DFT results

tetragonal Mo-Pt-Rh compound Mo2PtRh (space group P4/mmm) by DFT-PBEsol => direction-averaged resistivity scaling figure of merit (ρ0λ) 7.676 10⁻¹⁶ Ω m², basal-plane ρλ 6.740 10⁻¹⁶ Ω m², out-of-plane (c-axis) ρλ product 10.63 10⁻¹⁶ Ω m², Hill-averaged Poisson ratio 0.265, longitudinal wave speed cL in a polycrystal 6.140 km/s, polycrystalline shear wave velocity 3.470 km/s
trigonal TaTi4CN4 (space group P3m1) by rSCAN => density of states N(E) averaged over approximately EF ± 0.2 eV 0.341 states/eV per atom, spin polarization near EF 31.02 %, max. atomic spin moment ms 0.687 μB
NbVO5 (space group Pnma) by DFT-r2SCAN (remark: without LO-TO splitting) => highest Γ-point phonon frequency 1046 1/cm
trigonal calcium aluminum carbide (CaAl2C2) (space group P-3m1) by DFT-PBEsol => θD^el 850.4 K
Sr2ZnO3 (space group Pnma), -1% biaxial strain in the (100) plane by DFT-r2SCAN => lowest Γ-point phonon frequency excluding acoustic modes (imaginary reported as negative) 55.46 1/cm, mean clamped-ion dielectric constant 3.780, n_avg (long-wavelength limit, mean over directions) 1.944
triclinic ZnIn3AsTe4 (space group P1) by DFT-r2SCAN => density ρ 5.562 g cm⁻³, mean nearest-neighbour distance 2.633 Å, lattice parameter a 6.199 Å, length of lattice vector b 7.570 Å, unit-cell edge length c 7.597 Å, mean distance d_avg of the 3 nearest atoms from the Te site 2.787 Å
tetragonal barium nitride (Ba2N) (space group P4/nmm) by DFT-r2SCAN => mean atomic volume 45.3 Å^3/atom; vs measured: Ba2N (R-3m): volume = 35.03 Å³/atom (293 K, diffraction)
rhombohedral Ru-Al compound Ru5Al2 (space group R-3m), at the lattice parameters of Fe5Al2 by DFT-r2SCAN => theoretical band gap 0.00 eV
MgIn2Se4 (space group I-42m), -0.8% biaxial strain in the (110) plane by DFT-PBEsol (remark: without LO-TO splitting) => highest Γ-point phonon frequency 286 1/cm
KNaTl2I4 (space group P2/m), -1.5% uniaxial strain along [100] by SevenNet-l3i5 (machine-learned potential) => mean atomic volume 42.7 Å^3/atom
trigonal In6P2As3Sb (space group P3m1) by optB86b-vdW => mean atomic volume 29.0 Å^3/atom
monoclinic La-Sn compound LaSn (space group P21/m) by rVV10 => density of states N(E) averaged over approximately EF ± 0.4 eV 0.806 states/eV per atom